First-principles data

CHGNet 0.3.0 (machine-learned potential) run on BaSb2O6 (space group P-31m), -1.2% biaxial strain in the (0001) plane finished: volume = 16.1 Å³/atom; vs lab value: unstrained BaSb2O6 (P-31m): volume 15.59 Å³/atom (294 K, diffraction)